{"compound": "HRhS2", "space_group": "Pmn21, orthorhombic", "system": "(010) biaxial strain, ε = -1%", "method": "DD-RSH-CAM", "calculated E_g (direct) [eV]": 1.784}
{"compound": "Bi2Sb2SSeTe4", "space_group": "Cm, monoclinic", "system": "uniaxial strain ε = -2% along [001]", "method": "rVV10", "calculated E_g (direct) [eV]": 0.298}
{"compound": "MgSe2", "space_group": "Pnnm, orthorhombic", "system": "lattice parameters set to MgTe2 values", "method": "SCAN0", "calculated E_g (direct) [eV]": 2.652}
{"compound": "Ag3SbSe3", "space_group": "R3c, rhombohedral", "method": "LAK", "calculated E_g (direct) [eV]": 1.818}
{"compound": "Zn4SSeTe2", "space_group": "R3m, rhombohedral", "method": "HISS", "calculated E_g (direct) [eV]": 1.743}
{"compound": "Cd2ZnSe3", "space_group": "I-4m2", "system": "at 3 GPa", "method": "PBEsol+D3(BJ)", "calculated E_g (direct) [eV]": 0.670, "experiment": "Cd2ZnSe3 (alloy, P63mc) at ambient pressure: band gap = 1.99 eV (295 K, photoluminescence)"}
{"compound": "CdIn2SiN4", "space_group": "I-42m, tetragonal", "system": "at a pressure of 10 GPa", "method": "DSH", "calculated E_g (direct) [eV]": 2.572}
{"compound": "Hf3TiRh4Sb4", "space_group": "P-43m", "method": "GGA-PBEsol", "calculated E_g (direct) [eV]": 1.005}
{"compound": "Rb2Na2MgZn3As4", "space_group": "Fmm2", "system": "at 1.5 GPa", "method": "DSH", "calculated E_g (direct) [eV]": 1.343}
{"compound": "Ba2PtH4", "space_group": "I4/mmm, tetragonal", "system": "lattice parameters set to Sr2PtH4 values", "method": "BEEF-vdW", "calculated E_g (direct) [eV]": 2.018}
{"compound": "Al2CO", "space_group": "I-42d, tetragonal", "system": "uniaxial strain ε = -2% along [100]", "method": "mBEEF", "calculated E_g (direct) [eV]": 2.797}
{"compound": "K2Cd2OSe2", "space_group": "C2/m, monoclinic", "system": "(010) biaxial strain, ε = +3%", "method": "vdW-DF-cx", "calculated E_g (direct) [eV]": 1.166}
{"compound": "Zn2PN3", "space_group": "Cmc21, orthorhombic", "system": "(010)-plane biaxial strain: +2%, cell clamped out of plane", "method": "GGA-PBEsol", "calculated E_g (direct) [eV]": 3.113}
{"compound": "Li3MoO3F3", "space_group": "R3, rhombohedral", "system": "(0001) biaxial strain, ε = +2%", "method": "DFT-LDA", "calculated E_g (direct) [eV]": 4.116}
{"compound": "In6P5Sb", "space_group": "C222", "system": "on the lattice of In6P5As", "method": "GGA-PBEsol", "calculated E_g (direct) [eV]": 0.363, "experiment": "In6P5Sb (alloy, F-43m): band gap = 1.03 eV (film, 10 K, fit to optical absorption spectrum)"}
{"compound": "MgHfIrAl", "space_group": "F-43m, cubic", "method": "GGA-PBEsol", "calculated E_g (direct) [eV]": 1.366}
{"compound": "MgZnO2", "space_group": "R-3m", "method": "HSE", "calculated E_g (direct) [eV]": 4.061, "experiment": "MgZnO2 (alloy, P63mc): band gap = 4.5 eV (film)"}
{"compound": "Ag2CdGeS4", "space_group": "I-42m", "system": "+1% uniaxial strain along [100]", "method": "GLLB-SC", "calculated E_g (direct) [eV]": 1.566, "experiment": "unstrained Ag2CdGeS4 (orthorhombic, Pna2_1, Pna21): band gap = 2.32 eV"}
{"compound": "SnGe7Si4", "space_group": "P1, triclinic", "system": "(001) biaxial strain, ε = +0.8%", "method": "GGA-PBEsol", "remark": "doubtful: the gap is so narrow that the bands may be crossed or inverted", "calculated E_g (direct) [eV]": 0.085}
{"compound": "HgZn4Te5", "space_group": "I-4m2, tetragonal", "system": "at a pressure of 2 GPa", "method": "SCAN", "calculated E_g (direct) [eV]": 0.952}
{"compound": "Sn2HfSiO6", "space_group": "R3", "method": "DD-r2SCANH", "calculated E_g (direct) [eV]": 4.977}
{"compound": "CdPtH6", "space_group": "R-3, rhombohedral", "method": "rSCAN", "calculated E_g (direct) [eV]": 2.873}
{"compound": "RaGa2Br6", "space_group": "R3, rhombohedral", "method": "LAK", "calculated E_g (direct) [eV]": 3.816}
{"compound": "InAlPAs", "space_group": "Pmm2", "system": "on the lattice of InGaPAs", "method": "HSE", "calculated E_g (direct) [eV]": 1.627}
{"compound": "CsRbLi4I6", "space_group": "C2/m, monoclinic", "method": "HSE", "calculated E_g (direct) [eV]": 4.624, "directional harmonic mean hole mass ⟨1/m_h*⟩⁻¹ [mₑ]": 0.747}
{"compound": "Sr2PbO4-type Cd2SnO4", "method": "DFT-LDA", "calculated E_g (direct) [eV]": 0.359}
{"compound": "Sc2Ga3N5", "space_group": "Imm2", "method": "r²SCAN", "calculated E_g (direct) [eV]": 2.994}
{"compound": "RbCuO2", "space_group": "Cmcm, orthorhombic", "system": "lattice parameters set to CsCuO2 values", "method": "MS2", "calculated E_g (direct) [eV]": 1.914}
{"compound": "CdZn3Hg2S5Se", "space_group": "Cm, monoclinic", "system": "(001) biaxial strain, ε = +2.4%", "method": "r2SCANh+SOC", "calculated E_g (direct) [eV]": 1.378, "ΔE vs. the undeformed cell [meV atom⁻¹]": 9.365, "mean in-plane stress (negative in compression) [GPa]": 2.709}
{"compound": "AgGa2PSe2", "space_group": "I-4m2, tetragonal", "method": "HSE", "calculated E_g (direct) [eV]": 1.343}
{"compound": "KAgMgSeS", "space_group": "P-1, triclinic", "method": "r²SCAN", "calculated E_g (direct) [eV]": 2.463}
{"compound": "GeS2", "space_group": "I-42d, tetragonal", "system": "at a pressure of 2 GPa", "method": "DFT-LDA", "remark": "doubtful: it relaxed to a cell whose proportions differ from the given one's by over 8%", "calculated E_g (direct) [eV]": 2.151}